Compound, Symmetry, System, Theory, Remark, Result, experiment
CaYAgIn, F-43m, "neutral antisite Y on the Ca sublattice, periodic cell with 32 atoms", HSE, -, density of states within about 0.4 eV of the Fermi energy 0.408 states/eV per atom, -
SrN, C2/m, -, r²SCAN, -, density of states within about 0.4 eV of the Fermi energy 0.449 states/eV per atom, -
MgHfTi2O7, C2, "neutral O vacancy defect (site 2 of 4), periodic cell with 33 atoms", DD-r2SCANH, -, theoretical largest gap near EF 3.746 eV; theoretical highest occupied to lowest unoccupied eigenvalue gap 2.882 eV, -
RbKBrI, P4/mmm, "(110) face, 6.9 Å thin film", GGA-PBEsol, -, CBM depth below vacuum 1.7 eV, -
NaLiTe, Pnma, "(010) face, 11.4 Å thin film", LDA, -, surface energy γ 0.5 J m-2, -
TaNbGe, Pnma, "(001) surface, 4.2 Å film", PBEsol+DMFT, -, largest paramagnetic-state d-shell local moment at long times 0.088 μ_B; maximum instantaneous local moment of a d shell 1.745 μ_B; quasiparticle mass enhancement 1/Z 1.053, -
Mg4AgIn5, -, "thin (110)-oriented layer, approximately 9 Å thick, with Cd on the outermost In sites", GGA-PBEsol, -, average nearest-neighbor distance ⟨dNN⟩ 3.035 angstrom; thickness d from the bottommost to the topmost atom 6.975 angstrom, -
CaAl2O4, P21/m, "Re at the Al position (site 1 of 2), 1/8 substitution", DSH, -, theoretical highest occupied to lowest unoccupied eigenvalue gap 4.286 eV; total magnetization of the cell 2 μ_B; maximum local spin moment 1.844 μ_B, -
Zr2AuAg, I4/mmm, -, PET-MAD-S 1.6 (machine-learned potential), -, lowest zone-center optical phonon frequency (negative if imaginary) 92.30 1/cm, -
Pb7S3Se4, C2/m, "(110) face, 8.3 Å thin film", LDA, -, CBM depth below vacuum 4.0 eV, -
Tl2InTiCl6, R-3, "I at the Cl position, 1/18 substitution", HSE, doubtful, theoretical largest gap near EF 2.546 eV, -
NaCuF3, Pnma, -, LDA, -, maximum local spin moment 0.000 μ_B, -
Pd3CuZn, Cmcm, "(001) surface, 8.1 Å film", HSE12s, doubtful: it includes the strain energy of another functional's geometry, surface energy γ 1.3 J m-2, -
Hf2NbAl, Cmcm, "(010) face, 4.9 Å thin film", r²SCAN, -, surface energy γ 2.1 J m-2, -
Cs2FeF6, P-3m1, -, HSE, -, magnetic moment per atom 0.2 μB per atom, -
spinel MnO2, -, "neutral F interstitial, periodic cell with 24 atoms", r2SCANh, not the ground state, theoretical largest gap near EF 1.847 eV; theoretical highest occupied to lowest unoccupied eigenvalue gap 1.847 eV; total magnetization of the cell 25 μ_B; maximum local spin moment 2.798 μ_B, "undoped MnO2 (β): band gap = 0.26 eV (thermal gap from intrinsic conduction, intrinsic conductivity vs temperature)"
Mg5MnS6, C2/m, "neutral F interstitial, periodic cell with 36 atoms", PBEsol+DMFT, -, largest paramagnetic-state d-shell local moment at long times 4.801 μ_B; maximum instantaneous local moment of a d shell 4.821 μ_B, -
LaPt4Zn6, P-6m2, "neutral Zn vacancy defect (12-fold site), 33-atom supercell, referenced to the pure elements", N12, doubtful: it includes the strain energy of another functional's geometry, E_f 1.8 eV, -
Ti4CoZn3, P4/mmm, "(110) face, 10.7 Å thin film", GGA-PBEsol, -, density of states within about 0.2 eV of the Fermi energy 0.898 states/eV per atom; spin polarization near the Fermi level 3.13 %; maximum local spin moment 0.868 μ_B, -
Sr2Rh4Ga3Sn, P-4m2, -, MN15-L, -, density of states within about 0.4 eV of the Fermi energy 0.438 states/eV per atom, -
MnPd5As, P4/mmm, -, AM05, -, density of states within about 0.4 eV of the Fermi energy 0.351 states/eV per atom; spin polarization near the Fermi level 33.37 %; maximum local spin moment 3.940 μ_B, -
wolframite-type InTaO4, -, -, HSE, -, V/N 12 Å³ per atom, volume = 11.98 Å³/atom (diffraction)
Be2Zn2STe3, Pmm2, -, GGA-PBEsol, -, CBM effective mass 0.31 m₀, -
Fe3CoPt4, P4/mmm, "(110) face, 7.6 Å thin film", WC, -, magnetic moment per atom 1.6 μB per atom, -
In2Ga5As2Sb5, Imm2, "Se at the As position, 1/4 substitution", AM05, doubtful: it includes the strain energy of another functional's geometry, substitutional energy -0.1 eV, -
BaCaZn, C2/m, "(110) face, 8.5 Å thin film", HSE, -, density of states within about 0.2 eV of the Fermi energy 0.707 states/eV per atom, -
MnCu3Al4, P4/mmm, "(110) face, 10.3 Å thin film", HSE, -, theoretical band gap 0.0 eV, -
Pt2Al3, P-3m1, "Zn at the Pt position, with 5.56% zinc", r²SCAN, -, lattice parameter a 4.226 angstrom; c-axis length 5.167 angstrom; avg. dopant–NN distance (11 neighbors) 2.731 angstrom; ΔV/V (per-atom volumes) 0.252 %, -
Ag2Se2S, C2/m, -, r²SCAN, -, formation enthalpy 0.0 eV per atom, -
ScPtGe, Pnma, "(001) face, 14.8 Å thin film", GGA-PBEsol, -, surface energy γ 1.9 J m-2, -
Mg4RhAu2Ag, R-3m, "Sn at the Mg position (next to 3 Ag, 4 Au, 6 Mg and 1 Rh), 1/16 substitution", rev-vdW-DF2, -, density of states within about 0.4 eV of the Fermi energy 0.303 states/eV per atom, -
Sr2CoCuP2, P-6m2, "neutral Sr vacancy defect, periodic cell with 24 atoms", PBEsol+DMFT, -, largest paramagnetic-state d-shell local moment at long times 1.303 μ_B; maximum instantaneous local moment of a d shell 1.660 μ_B, -